Simulation summary

We ran PBEsol on epsilon-Cu3Sn (Pmmn) and found that its volume is 13.9 Å³/atom. Experiment gives it a volume of 14.05 Å³/atom (diffraction).
We ran PBEsol on the (11-20) surface of HfTaC2 (R-3m) (6.4 Å film) and found that its density of states within about 0.2 eV of the Fermi level is 0.428 states/eV per atom.
When the (010) surface of InGaAl2Sb4 (Cm) (11.0 Å film) is calculated with LAK, the electron affinity is 3.96 eV.
When Hf2WTiC4 (C2/m) is calculated with PBEsol, the density of states within about 0.2 eV of the Fermi level is 0.305 states/eV per atom.
We ran PBE+D3(BJ) on a Zn substitutional on Ga (ZnGa) in trigonal ordered In0.75Ga0.25Se0.75S0.25 (P3m1, No. 156) (substitution level 1/4) and found that its substitution energy is 0.54 eV.
We ran PBEsol on a (110) slab of cubic YCu (Pm-3m, No. 221) (slab thickness = 7.3 Å) and found that its work function is 3.24 eV.
We ran PBEsol on a (0001) slab of hexagonal Mn3Sn (P63/mmc, No. 194) (slab thickness = 8.5 Å) and found that its surface energy is 1.90 J/m2.
When a film, in (010) orientation, of TiSi (titanium monosilicide) (thickness ≈ 8 Å) is calculated with PBE, the work function is 3.60 eV.
When D023 zirconium trialuminide is calculated with EAM (force field), the volume is 18.5 Å³/atom. Measurements on it find a volume of 17.26 Å³/atom (diffraction).
When ScAlGa (Imma) is calculated with PBEsol, the density of states within about 0.4 eV of the Fermi level is 0.505 states/eV per atom, the highest zone-centre vibration of the computed cell is 438.7 cm⁻¹ and the energy of mixing from ScAl2 and ScGa2 in the Fd-3m structure is -22.91 meV/atom.
When a Se substitutional on S (SeS) (next to 1 Nb and 2 Ta) in a sheet of ordered Ta0.75Nb0.25S2 (substitution level 1/24) is calculated with PBEsol, the lattice constant a is 6.609 Å, the height between the outermost atoms is 3.325 Å, the mean distance from the doped site to its 3 nearest neighbours is 2.591 Å and the change in area per atom is 0.287 %.
When a film, in (111) orientation, of Au (gold) (thickness ≈ 12 Å, Ag substituted for the outermost Au) is calculated with PBE, the density of states within about 0.2 eV of the Fermi level is 0.291 states/eV per atom.
When a (001) slab of orthorhombic CdSb (cadmium monoantimonide) (Pbca, No. 61) (slab thickness = 8.7 Å) is calculated with r2SCAN, the surface energy is 0.32 J/m2.
We ran PBE+D3(BJ) on HfZrTaSe6 (P312) and found that its formation energy is -1.13 eV/atom.
When a sheet of As4Se3S3 is calculated with HSEsol (remark: doubtful: it includes the strain energy of another functional's geometry), the energy of mixing from As2Se3 and As2S3 as such sheets is 2.167 meV/atom.
When a 2D sheet of monoclinic ordered WS0.5Se1.5 (C2/m, No. 12) (1 ML) is calculated with r2SCAN+D3(BJ) (remark: doubtful), the electron affinity is 3.85 eV.
We ran LDA on a 2D sheet of hexagonal InTe (indium(II) telluride) (P-6m2, No. 187) (1 ML) and found that its hole mass (harmonic mean over directions) is 4.126 m_e.
When a 2D sheet of ordered InSe0.5S0.5 is calculated with optB86b-vdW, the electron affinity is 4.53 eV.
We ran PBE on the (11-20) surface of CdMnSe2 (R3m) (6.4 Å film) and found that its electron affinity is 4.45 eV.
We ran PBE+D3 on monoclinic Sb2OTe2 (C2/m, No. 12) and found that its calculated gap between filled and empty levels is 0.078 eV.
We ran PBE+D3(BJ) on a Cd substitutional on Li (CdLi) (site 2 of 6) in trigonal Li3Mg2 (P3m1, No. 156) (substitution level 1/24) and found that its density of states within about 0.4 eV of the Fermi level is 0.407 states/eV per atom.
When the neutral F interstitial (F_{i}) in orthorhombic ordered Ge0.5Si0.5O2 (C2221, No. 20) (24-atom supercell) is calculated with HSE06@PBE, the calculated widest gap near the Fermi level is 4.925 eV, the calculated gap between filled and empty levels is 0.917 eV, the net spin moment of the cell is 1 μB and the largest spin moment on one atom is 0.149 μB.
When trigonal NbSnS4 (P3m1, No. 156) is calculated with PBE, the density of states within about 0.4 eV of the Fermi level is 0.327 states/eV per atom.
We ran LDA on trigonal Sn2CGe (P3m1, No. 156) and found that its volume is 21.7 Å³/atom.
When orthorhombic CuAgO (Cmme, No. 67) is calculated with GW (G0W0@LDA), the calculated band gap is 0.87 eV.
When a (110) slab of tetragonal ordered Mg0.6Zn0.4O (I4/mmm, No. 139) (slab thickness = 4.2 Å) is calculated with B3LYP, the ionization potential is 6.07 eV.
When ZrTiO4 (P21) is calculated with PET-OMat-S (machine-learned potential), the volume is 11.0 Å³/atom.
We ran r2SCAN on a (001) slab of rocksalt aluminium arsenide (slab thickness = 7.9 Å) and found that its work function is 4.94 eV.
When an As substitutional on S (AsS) in trigonal ordered HfS0.5Se0.5Te (P3m1, No. 156) (substitution level 1/4) is calculated with PBE+D3(BJ), the density of states within about 0.4 eV of the Fermi level is 0.223 states/eV per atom.
When the (11-20) surface of In5As2Sb3 (R3m) (6.7 Å film) is calculated with r2SCAN, the mean distance to the nearest neighbour is 2.734 Å, the distance between the film's outermost nuclei is 5.246 Å and the shortest distance between two atoms is 2.617 Å.
We ran r2SCAN on the (11-20) surface of GeSi2 (P3m1) (5.8 Å film, hydrogen-capped) and found that its calculated smallest direct gap is 1.746 eV.
We ran LDA on monoclinic ordered GeTe0.5S0.5 (Pm, No. 6) and found that its volume is 23.3 Å³/atom.